First-principles data

At the SevenNet-0 (machine-learned potential) level, orthorhombic BeLi2SiTe4 (Ama2, orthorhombic) shows an enthalpy of formation of -0.45 eV atom⁻¹.
At the G0W0+BSE level, orthorhombic phosphorus trifluoride (PF3) (Ama2, orthorhombic) shows a median optical transition energy of 13.68 eV.
According to LDA, rhombohedral strontium hexafluorosilicate (SrSiF6) (R-3, rhombohedral) (remark: doubtful) has a hole eff. mass (directional harmonic avg.) of 7.285 m0.
According to SevenNet-0 (machine-learned potential), tetragonal Al2Pd5Np (I4/mmm, tetragonal) (remark: not the ground state) has an enthalpy of formation of -0.61 eV atom⁻¹.
Measurements on TeO3 (R-3c) find a volume of 11.35 Å³/atom (diffraction). According to r²SCAN, TeO3 (P6322) has a volume of 10.9 Å³ per atom.
At the GGA-PBEsol level, orthorhombic Y3Ba7S2 (Cmmm, orthorhombic) shows an electronic density of states near the Fermi level (within about 0.4 eV) of 1.710 states/eV per atom, a G_Hill of 11.07 GPa, a modulus of elasticity (Hill average) of 28.08 GPa, a Poisson's ratio (Voigt–Reuss–Hill average) of 0.268, a polycrystalline longitudinal elastic wave velocity v_l of 2.925 km/s and a transverse wave speed c_T in a polycrystalline solid of 1.647 km/s.
According to WC, Ag2CdSiS3Te (Cm) has a CBM effective mass of 0.13 m0.
Experiment gives C4H10N2O4 (P212121) at ambient pressure an optical gap of 5.1 eV (single crystal, UV-vis absorbance and diffuse reflectance edge). According to DD-r2SCANH, orthorhombic C4H10N2O4 (P2_12_12_1, orthorhombic) (at 8 GPa) has a theoretical E_gap of 8.60 eV.
When Ga2Ru (Fddd) is measured, the formation enthalpy is -123 kJ/mol (give or take 0.017, by direct synthesis calorimetry). According to RPA@r2SCAN, tetragonal Ga2Ru (P4/mmm, tetragonal) has an enthalpy of formation of -0.24 eV atom⁻¹.
According to PET-OMAD-S (machine-learned potential), orthorhombic SnHfO4 (Pmn2_1, orthorhombic) has a volume of 12.3 Å³ per atom.
According to HSE, K2CdGeSe3S (Cm) has a volume of 27.6 Å³ per atom.
According to EAM (force field), Ti4TaAl5 (P4/mmm) (+0.8% biaxial strain in the (001) plane) has an elastic strain energy of 0.763 meV/atom and an average in-plane stress (tensile positive) of 0.858 GPa.
At the HSEsol level, cubic ZnPd2Cd (Fm-3m, cubic) shows a volume of 15.2 Å³ per atom.
According to LDA, KU2S6 (Immm) has an electronic density of states near the Fermi level (within about 0.2 eV) of 1.399 states/eV per atom, a degree of spin polarisation around E_F of 87.58 % and a maximum local spin moment of 1.697 μB.
At the HSE06+D3(BJ) level, triclinic C4H5BrN2O (P-1, triclinic) shows a CBM effective mass of 3.16 m0.
According to LDA, monoclinic VSCl (C2/m, monoclinic) (remark: doubtful: it includes the strain energy of another functional's geometry) has an enthalpy of formation of -1.30 eV atom⁻¹.